DFT results

[PBE] Ca₂NiWO₆ (#87): mh* (harmonic average over directions) = 0.736 mₑ, maximum local spin moment = 1.573 μ_B [measured: Ca2NiWO6 (P21/c): ordered moment 1.94 μB (for Ni, 10 K, neutron powder diffraction)]
[B3LYP] Sc2AsPO8 (I-4m2), +1.5% biaxial strain in the (001) plane: calculated bandgap energy = 6.40 eV
[PBEsol] Ta₂W₃NbC₆ (#8): mass density = 13.81 g/cm³, average nearest-neighbor distance ⟨dNN⟩ = 2.201 Å, a-axis lattice constant = 5.923 Å, b lattice parameter = 5.695 Å, unit-cell edge length c = 7.827 Å, cell angle beta (conventional cell) = 100.9 degrees
[revPBE] ordered Hf₀.₅Ti₀.₅Se₂, two-dimensional structure: electron work function = 5.27 eV
[PW91] ZrN (#194): near-Fermi-level density of states (DOS, window half-width ≈ 0.2 eV) = 0.278 states/eV per atom
[r2SCAN] HfRu₃ (#221) (remark: doubtful): magnetization M = 0.06 Bohr magnetons per atom
[r2SCAN] PtHgIn (#156), -1.2% biaxial strain in the (0001) plane: a-axis lattice constant = 4.515 Å, unit-cell edge length c = 11.22 Å, mass density = 12.84 g/cm³, average nearest-neighbor distance ⟨dNN⟩ = 2.748 Å, minimum first-shell distance around Hg = 2.755 Å, longest center-to-vertex distance in the Hg coordination polyhedron = 3.258 Å
[SevenNet-l3i5 (machine-learned potential)] ordered MgSn₀.₂₅Ge₀.₂₅Si₀.₅O₃ (#1), +1% biaxial strain in the (100) plane: volume = 12.5 Å^3/atom
[HSE06] ordered AlSe₀.₅S₀.₅, two-dimensional structure, +6% biaxial strain in its plane: calculated bandgap energy = 2.46 eV
[LDA] Al2Co (P4/mmm): speed of sound (shear waves, polycrystal) = 4.396 km s⁻¹, Debye temperature (elastic) = 600.4 K
[PBE0@PBE] GaAlO₃ (#8), +1.5% biaxial strain in the (001) plane: calculated bandgap energy = 5.56 eV [measured: GaAlO3 (alloy, R-3c): band gap 6.45 eV (film, XPS energy-loss onset)]
[PBE] ε-FeSi-type NiSi: formation energy from the elements = -0.39 eV per atom [measured: NiSi (Pnma): formation enthalpy -89.6 kJ/mol, or -0.464 eV/atom (298 K)]
[PBEsol] B4 MgO, +1.6% uniaxial strain along [11-20], other dimensions held: minimum optical phonon frequency ω_min at the Γ point (imaginary modes negative) = 193.0 cm^-1, average electronic part of the relative permittivity = 3.026 [measured: unstrained MgO (phase not stated): electronic permittivity 2.95 (optical frequencies)]
[HSE06@PBE] RbAu3Se2 (P-3m1): calculated bandgap energy = 2.31 eV
[LDA] TiAl (#187) (remark: doubtful): magnetization M = 0.00 Bohr magnetons per atom
[PBE] ScPb2NbO6 (Pmm2): longest center-to-vertex distance in the Nb coordination polyhedron = 2.038 Å
[PBEsol] CaCdCl₄, two-dimensional structure, +3% uniaxial strain in its plane, at right angles to a shortest lattice vector, other dimensions held: calculated direct band gap = 3.949 eV
[PET-MAD-S 1.6 (machine-learned potential)] MgSnBi2 (R3m): incompressibility = 29 GPa
[PBEsol] PbHfO₃ (#38), +1.2% biaxial strain in the (100) plane: mh* (harmonic average over directions) = 0.577 mₑ, total energy per atom referenced to zero strain = 3.289 meV atom⁻¹, direction-averaged in-plane stress σip (positive for tension) = 3.231 GPa
[HSEsol] VTe₂, two-dimensional structure: magnetization M = 0.33 Bohr magnetons per atom
[PBE+D3(BJ)] W₃VSe₆Te₂ (#25): volume = 20.7 Å^3/atom
[PET-OMat-S (machine-learned potential)] Y₃GaAl₂N₆ (#156): formation energy from the elements = -1.15 eV per atom
[SevenNet-0+D3(BJ) (machine-learned potential)] ordered InSbSe₀.₅Te₂.₅ (#160): minimum optical phonon frequency ω_min at the Γ point (imaginary modes negative) = 11.90 cm^-1
[PET-OMat-S (machine-learned potential)] LaNi₂ (#227), on the lattice of HfNi2 (remark: without LO-TO splitting): highest phonon wavenumber at q = 0 (without LO–TO splitting) = 349 cm^-1